Compound	Symmetry	Method	Remark	Result	expt.
Li2MnN2	P-3m1	r2SCAN	-	maximum local moment m_max 2.59 μ_B; magnetic polarization J 0.00 T; E(lowest non-FM order) − E(FM) -8 meV per magnetic atom	-
tetragonal V2Co2RaO8	I41/acd	r2SCAN+U	-	maximum local moment m_max 2.60 μ_B; magnetic polarization J 0.00 T; E(lowest non-FM order) − E(FM) -11 meV per magnetic atom	-
In8Ir(PF6)7F6	P-1	r2SCAN	the magnetic order is undecided	maximum local moment m_max 0.69 μ_B; magnetic polarization J 0.02 T; E(lowest non-FM order) − E(FM) 0.0 meV per magnetic atom	-
cubic Fe15Ti16Ge	Fm-3m	r2SCAN	the magnetic order is undecided	maximum local moment m_max 1.96 μ_B; magnetic polarization J 0.19 T; absolute value of the spin polarization at E_F 9 %	-
Zr2Co17	R-3m	r2SCAN	-	maximum local moment m_max 1.92 μ_B; magnetic polarization J 1.40 T; absolute value of the spin polarization at E_F 52 %; E(lowest non-FM order) − E(FM) 182 meV per magnetic atom	-
tetragonal AlFe47Ge16	I4/mmm	r2SCAN	-	maximum local moment m_max 2.75 μ_B; magnetic polarization J 1.81 T; absolute value of the spin polarization at E_F 1 %; E(lowest non-FM order) − E(FM) 69 meV per magnetic atom	-
tetragonal Ga2Fe3Si2	I4/mmm	r2SCAN	-	maximum local moment m_max 1.03 μ_B; magnetic polarization J 0.00 T; absolute value of the spin polarization at E_F 0.00 %; E(lowest non-FM order) − E(FM) -8 meV per magnetic atom	-
CuMnCl3	R-3	r2SCAN+U+rVV10	-	maximum local moment m_max 4.49 μ_B; magnetic polarization J 0.00 T; E(lowest non-FM order) − E(FM) -1 meV per magnetic atom	-
monoclinic AuRh15Mn16Si16	Cm	r2SCAN	-	maximum local moment m_max 3.81 μ_B; magnetic polarization J 1.06 T; absolute value of the spin polarization at E_F 24 %; E(lowest non-FM order) − E(FM) 20 meV per magnetic atom	-
La2NiO4	P42/ncm	HSE06	-	maximum local moment m_max 1.64 μ_B; magnetic polarization J 0.00 T; E(lowest non-FM order) − E(FM) -113 meV per magnetic atom	ordered moment = 1.7 μB (for Ni, roughly)
cubic CrLa31	Pm-3m	PBEsol	-	maximum local moment m_max 3.91 μ_B; magnetic polarization J 0.00 T; absolute value of the spin polarization at E_F 0.00 %; E(lowest non-FM order) − E(FM) -4 meV per magnetic atom	-
tetragonal Ga3Zr5	I4/mcm	r2SCAN	-	maximum local moment m_max 0.39 μ_B; magnetic polarization J 0.19 T; absolute value of the spin polarization at E_F 24 %; E(lowest non-FM order) − E(FM) 6 meV per magnetic atom	-
orthorhombic Fe4Ba4O11	Cmmm	r2SCAN	-	maximum local moment m_max 3.76 μ_B; magnetic polarization J 0.00 T; E(lowest non-FM order) − E(FM) -161 meV per magnetic atom	-
MgCr2Se4	Fd-3m	r2SCAN	-	maximum local moment m_max 2.94 μ_B; magnetic polarization J 0.46 T; E(lowest non-FM order) − E(FM) 14 meV per magnetic atom	-
tetragonal Mo4VGe3	I4/mcm	r2SCAN	the magnetic order is undecided	maximum local moment m_max 0.37 μ_B; magnetic polarization J 0.00 T; absolute value of the spin polarization at E_F 0.00 %; E(lowest non-FM order) − E(FM) 0.0 meV per magnetic atom	-
tetragonal FeLaSi	P4/nmm	r2SCAN	-	maximum local moment m_max 2.42 μ_B; magnetic polarization J 0.00 T; absolute value of the spin polarization at E_F 0.00 %; E(lowest non-FM order) − E(FM) -152 meV per magnetic atom	-
monoclinic Cr5Se8	C2/m	r2SCAN+rVV10	-	maximum local moment m_max 2.88 μ_B; magnetic polarization J 0.56 T; absolute value of the spin polarization at E_F 96 %; E(lowest non-FM order) − E(FM) 13 meV per magnetic atom	-
rhombohedral MgNi7Sn8B16O48	R-3	r2SCAN+U	the magnetic order is undecided	maximum local moment m_max 1.74 μ_B; magnetic polarization J 0.03 T; E(lowest non-FM order) − E(FM) 0.0 meV per magnetic atom	-
trigonal RuBaTeO6	P312	r2SCAN	the magnetic order is undecided	maximum local moment m_max 1.16 μ_B; magnetic polarization J 0.00 T; E(lowest non-FM order) − E(FM) -1 meV per magnetic atom	-
MnGa	R-3m	r2SCAN	-	maximum local moment m_max 3.48 μ_B; magnetic polarization J 0.00 T; absolute value of the spin polarization at E_F 0.00 %; E(lowest non-FM order) − E(FM) -62 meV per magnetic atom	MnGa (L1_0, P4/mmm): saturation magnetisation = 0.78 T
orthorhombic Co5Fe2Ge	Pbam	r2SCAN	-	maximum local moment m_max 3.01 μ_B; magnetic polarization J 1.76 T; absolute value of the spin polarization at E_F 47 %; E(lowest non-FM order) − E(FM) 146 meV per magnetic atom	-
trigonal Co3Fe2Ge	P-3m1	r2SCAN	-	maximum local moment m_max 3.14 μ_B; magnetic polarization J 1.84 T; absolute value of the spin polarization at E_F 71 %; E(lowest non-FM order) − E(FM) 99 meV per magnetic atom	-
rhombohedral Nb2HfUC4	R3m	r2SCAN	the magnetic order is undecided	maximum local moment m_max 1.16 μ_B; magnetic polarization J 0.17 T; absolute value of the spin polarization at E_F 28 %; E(lowest non-FM order) − E(FM) 3 meV per magnetic atom	-
tetragonal Al5Mn2Hf	I4/mmm	r2SCAN	-	maximum local moment m_max 2.95 μ_B; magnetic polarization J 0.54 T; absolute value of the spin polarization at E_F 28 %; E(lowest non-FM order) − E(FM) 10 meV per magnetic atom	-